First-principles data

* trigonal GaAlN2 (P3m1), under biaxial strain of -1% in the (0001) plane: r²SCAN calculated minimum vertical band gap 3.430 eV
* tetragonal InGa2B2P5 (I-4m2), under biaxial strain of +1% in the (001) plane: revTPSS calculated minimum vertical band gap 0.462 eV
* rhombohedral BaGeF6 (R-3m), under biaxial strain of +2.4% in the (0001) plane: HSE calculated minimum vertical band gap 7.879 eV
* YLu3Ni4Sb4 (P-43m), at 9 GPa: HSE03 calculated minimum vertical band gap 0.296 eV
* Sn2Mo2N5F5 (Pm): RPBE calculated minimum vertical band gap 0.416 eV
* orthorhombic H (Cmmm), strained +1.5% in shear between [010] and [100]: rSCAN calculated minimum vertical band gap 9.226 eV; vs measured: unstrained H2 (solid, P63/mmc): band gap 15.0 eV (solid molecular hydrogen)
* orthorhombic HfTi3N4Cl4 (Cmm2): vdW-DF-cx calculated minimum vertical band gap 0.801 eV
* monoclinic GeSi5 (P2/m): LDA calculated minimum vertical band gap 0.579 eV
* monoclinic Cd3ZnSSe3 (Cm), under biaxial strain of +1% in the (001) plane: HSE06@PBE calculated minimum vertical band gap 1.537 eV
* tetragonal Zr3HfO8 (P-4m2), under biaxial strain of +1.5% in the (001) plane: HSE06@PBE calculated minimum vertical band gap 5.978 eV
* GaSe, isolated sheet, -0.8% in-plane biaxial strain: PBE0@PBE calculated minimum vertical band gap 3.975 eV
* orthorhombic W2MoO9 (Cmmm), strained +0.75% in shear between [100] and [010]: PW91 calculated minimum vertical band gap 0.424 eV
* CuScO2 (R3m): HSE calculated minimum vertical band gap 1.248 eV; vs measured: CuScO2 (3-layer polytype, R-3m): optical gap 3.88 eV (powder, UV-vis absorption spectra)
* BN (F-43m): GGA-PBE calculated minimum vertical band gap 8.871 eV; vs measured: BN (hexagonal (layered), P63/mmc): smallest direct gap 6.42 eV (film, 300 K, photocurrent excitation spectroscopy)
* alpha-CuInSe2: TASK calculated minimum vertical band gap 0.454 eV; vs measured: band gap 1.06 eV
* Al6AsP2Sb3 (Cm), -1.6% uniaxial strain along [001]: optB88-vdW calculated minimum vertical band gap 0.409 eV